DFT results

Task: estimate the GFN1-xTB (tight binding) result for α-silicon nitride [P31c].
Answer: calculated widest gap near the Fermi level 4.782 eV and calculated gap between filled and empty levels 4.782 eV
In experiments on Si3N4 (P31c), the optical gap is 5.6 eV (powder, diffuse reflectance edge).

Q: What does LAK give for a neutral Ge_i center in Ge3Si3N8 [R3] (supercell size: 28 atoms, reference: pure elements) (remark: doubtful: it includes the strain energy of another functional's geometry)?
A: The defect formation energy is 10.02 eV.

Task: estimate the PBEsol result for a neutral Ge_Sn center in SnSi2Ge3 [P3m1] (supercell of 24 atoms).
Answer: density of states within about 0.4 eV of the Fermi level 0.082 states/eV per atom

Q: What does r2SCAN give for a (001)-oriented β-tungsten monoboride surface (t_film = 9.3 Å)?
A: The work function is 4.49 eV.

Task: estimate the r2SCAN result for a sheet of ScGe2SbSe5 [P3m1] (1 layer) (remark: doubtful: it includes the strain energy of another functional's geometry).
Answer: energy of formation -0.65 eV per atom

Task: estimate the r²SCAN+rVV10 result for B1 scandium nitride.
Answer: calculated widest gap near the Fermi level 0.267 eV and calculated gap between filled and empty levels 0.267 eV
As measured, ScN (Fm-3m) has a band gap of 0.9 eV.

Task: estimate the r2SCAN result for Cs3Mg3BrCl8 [Cm].
Answer: hole mass (harmonic mean over directions) 1.653 m_e and energy of mixing from CsMgCl3 and CsMgBr3 in the R-3m structure 2.265 meV/atom

Task: estimate the PBE+D3(BJ) result for In2SeTe [Cm].
Answer: volume 32.2 Å³ per atom

Q: What does PBE give for GeSi3C3Sn [P3m1]?
A: The density of states within about 0.4 eV of the Fermi level is 0.152 states/eV per atom.

Task: estimate the RPBE result for a (110)-oriented VPtSi surface [F-43m] (t_film = 4.1 Å) (remark: doubtful).
Answer: density of states within about 0.2 eV of the Fermi level 0.686 states/eV per atom and spin polarisation near the Fermi level 27.39 %

Task: estimate the TPSS result for Cs2CdHgCl6 [Fm-3m].
Answer: mean electron mass 0.20 electron masses

Task: estimate the r2SCAN result for the (100) surface of Zr2Ga [I4/mcm] (9.9 Å film) (remark: doubtful: it includes the strain energy of another functional's geometry).
Answer: surface energy 2.21 J/m²

Task: estimate the PBE+rVV10L result for the (010) surface of LuTaO4 [Pc] (15.1 Å film).
Answer: ionization potential 7.37 eV

Task: estimate the vdW-DF-C09 result for a Ge_Ga center in Ir4In5Ga3 [P-43m] (1 out of 6).
Answer: density of states within about 0.4 eV of the Fermi level 0.464 states/eV per atom

Q: What does PBE give for the (010) surface of Ge2Sb2Te5 [Cm] (6.1 Å film)?
A: The surface energy is 0.08 J/m².

Task: estimate the PBE+D3(BJ) result for Sb4SSe3I4 [Pm].
Answer: lattice constant a 8.587 Å, lattice constant b 4.095 Å and lattice constant c 10.33 Å